Task: estimate the r²SCAN result for RuLa3Ge (Pm).
Answer: ωp 1.43 eV, rms electron group velocity at EF 1.90 ×10⁵ m/s, product of resistivity and mean free path 50.1 ×10⁻¹⁶ Ω m², minimum plasma energy ħω_p 1.39 eV, maximum plasma frequency 1.48 eV and product of resistivity and electron mean free path along the most favourable axis 48.6 ×10⁻¹⁶ Ω m²

Q: What does r²SCAN give for InSc6P2Se3 (C2/m)?
A: The unscreened Drude ħω_p is 2.92 eV, the minimum principal-axis bare plasma energy ħω_p,min is 2.45 eV, the lowest plasmon frequency is 17.57 eV, the solar absorptance αs (opaque) is 56 %, the daylight transmittance of a 10 nm film is 46 % and the bandwidth of hyperbolic dispersion is 0.00 eV.

Q: What does r²SCAN give for Zn2Ni5Sb (I4/mmm)?
A: The Ni 3d projected DOS at the Fermi level (states/eV per Ni atom) is 0.57, the Zn 3d projected DOS at the Fermi level (states/eV per Zn atom) is 0.015, the Sb 5s projected DOS at the Fermi level (states/eV per Sb atom) is 0.095 and the Sb 5p projected DOS at the Fermi level (states/eV per Sb atom) is 0.31.

Task: estimate the r²SCAN result for CaFeSi (P4/nmm).
Answer: CIELAB lightness L* 76, a* value 3, b* (CIELAB color) 4 and chroma C* 5

Q: What does r²SCAN give for LaTlK2O4 (P2/m)?
A: The cell volume per atom is 17 Å³/atom.

Q: What does r²SCAN+rVV10 give for ScBiSe3 (R3m)?
A: The in-plane (ab) hole effective mass is 0.97 m₀ and the c-axis hole effective mass is 0.37 m₀.

Experimentally, C8H9N3O2S2 (P-1) has a volume of 10.53 Å³/atom (293 K, diffraction).
Task: estimate the r²SCAN+rVV10 result for C8H9N3O2S2 (P-1).
Answer: cell volume per atom 10 Å³/atom

Task: estimate the r²SCAN result for CoLaN (P42/mmc).
Answer: largest spin magnetic moment in an atom-centered sphere 1.41 Bohr magnetons and ΔE (lowest non-altermagnetic order minus lowest altermagnetic order) -30 meV per magnetic atom